Simulation summary

crystal	space group	case	theory	calculated energy gap [eV]	lab value
CdZn3O4	P-4m2	-0.75% biaxial strain in the (001) plane	PBE0	2.48	CdZn3O4 (alloy, P63mc): band gap 2.46 eV (film, near-band-edge luminescence)
monoclinic sodium mercury selenide (NaHgSe)	C2/m	+1% uniaxial strain along [001]	B3PW91	2.33	-
monoclinic Ce4IrSeS2	P2/m	-	PBEsol	0.00	-
cadmium chloride (CdCl2)	-	sheet	r2SCAN	4.65	-
hexagonal Y3Pd2In3 intermetallic	P-62m	-2.4% biaxial strain in the (0001) plane, other dimensions held	HSEsol	0.00	-
trigonal Ni2PtAl3 intermetallic	P3m1	+0.5% biaxial strain in the (10-10) plane	r2SCAN+SOC	0.00	-
tetragonal Ga2B3N3P2	I-4m2	-	HSE06	0.00	-
orthorhombic potassium tantalum oxide (KTaO3)	Pnma	at 3 GPa	PBEsol0	4.10	KTaO3 (perovskite, Pm-3m) at ambient pressure: band gap 3.5 eV (approximate)